According to DFT-PBE, Ce2Al7Sb10 in P-4m2 has a mean atomic volume of 29 Å^3/atom.
According to r²SCANh, As1 P1 Sn1 Zn1 in #24 has a mean atomic volume of 24 Å^3/atom.
At the r²SCAN+rVV10 level, stannite Cu2CdGeSe4 in I-42m shows a mean atomic volume of 23 Å^3/atom.
At the DFT (r2SCAN) level, TaRhSn in F-43m shows a mean atomic volume of 19 Å^3/atom.
According to DFT (r2SCAN), the Sr-Hg-Sn compound SrHgSn in #186 has a mean atomic volume of 29 Å^3/atom.
At the DFT-PBE level, hexagonal Ta5Si3 in P63/mcm shows a mean atomic volume of 16 Å^3/atom. When Ta5Si3 (I4/mcm) is measured, the volume is 15.44 Å³/atom (diffraction).
At the DFT (r2SCAN) level, SrNbO3 in Pnma shows a mean atomic volume of 13 Å^3/atom. In experiments on SrNbO3 (Pnma), the volume is 13.07 Å³/atom (diffraction).
At the DFT (r2SCAN) level, Cd1 Li2 O4 Si1 in #121 shows a mean atomic volume of 11 Å^3/atom. As measured, Cd1 Li2 O4 Si1 (Pnma) has a volume of 11.11 Å³/atom (diffraction).
At the DFT (r2SCAN) level, Mn2ZnAl2Si2 in I4/mmm shows a mean atomic volume of 12 Å^3/atom.
At the DFT (r2SCAN) level, lead yttrium copper sulfide (PbYCuS3) in #62 shows a mean atomic volume of 22 Å^3/atom.
According to r²SCAN+D4, Cl2 O1 S1 in #62 has a mean atomic volume of 24 Å^3/atom.
At the DFT (r2SCAN) level, yttrium osmium silicide (YOs2Si2) in #139 shows a mean atomic volume of 17 Å^3/atom.
According to DFT (r2SCAN), F2 I2 K2 Pt1 in #71 has a mean atomic volume of 30 Å^3/atom.
According to r²SCAN+U+rVV10, cobalt rhenium chloride (CoReCl6) in #174 has a mean atomic volume of 22 Å^3/atom.
According to r²SCAN+U+rVV10, ScCrF5 in C2/c has a mean atomic volume of 14 Å^3/atom.
At the DFT (r2SCAN) level, NbCo2Si2 in I4/mmm shows a mean atomic volume of 13 Å^3/atom.
According to DFT-PBEsol, the Ti-Nb-Ru compound Ti2NbRu in #123 has a mean atomic volume of 15 Å^3/atom.
At the DFT (r2SCAN) level, Cu2 Fe1 Se4 Si1 in #121 shows a mean atomic volume of 21 Å^3/atom.
According to DFT (r2SCAN), the Sc-Zr-Fe compound Sc2ZrFe6 in #141 has a mean atomic volume of 15 Å^3/atom.
At the rev-vdW-DF2 level, rubidium sodium oxide (RbNaO) in #129 shows a mean atomic volume of 18 Å^3/atom.
At the DFT (r2SCAN) level, the Ca-Pr-Pd-Cd compound Ca4PrPd2Cd3 in #123 shows a mean atomic volume of 25 Å^3/atom.
At the HSE06+D3 level, Br2 Cu1 Sb1 Se1 in #62 shows a mean atomic volume of 24 Å^3/atom.
At the DFT (r2SCAN) level, indium iridium sulfide (InIr3S6) in #7 shows a mean atomic volume of 17 Å^3/atom.
At the DFT (r2SCAN) level, LaAgF4 in P4/mmm shows a mean atomic volume of 16 Å^3/atom.
According to DFT (r2SCAN), radium yttrium indium oxide (Ra2YInO5) in #129 has a mean atomic volume of 18 Å^3/atom.
According to DFT (r2SCAN), Nb(BF4)F4 in Pmmn has a mean atomic volume of 14 Å^3/atom.
According to DFT (r2SCAN), cesium titanium bromide (CsTiBr3) in #194 has a mean atomic volume of 33 Å^3/atom. Experiment gives CsTiBr3 (P63/mmc) a volume of 32.27 Å³/atom (diffraction).
At the DFT (r2SCAN) level, cubic Heusler Rh2CoSn shows a mean atomic volume of 15 Å^3/atom.
At the DFT (r2SCAN) level, actinium copper oxide (Ac2Cu2O5) in #55 shows a mean atomic volume of 13 Å^3/atom.
According to DFT (r2SCAN), the Hf-Pd-Ga compound HfPdGa in #190 has a mean atomic volume of 17 Å^3/atom. In experiments on it, the volume is 16.99 Å³/atom (293 K, diffraction).
According to DFT (r2SCAN), MnO2 in I41/amd has a mean atomic volume of 10 Å^3/atom. When MnO2 (P42/mnm) is measured, the volume is 9.25 Å³/atom (diffraction).
At the DFT (r2SCAN) level, GdMn2H6 in F-43m shows a mean atomic volume of 8 Å^3/atom.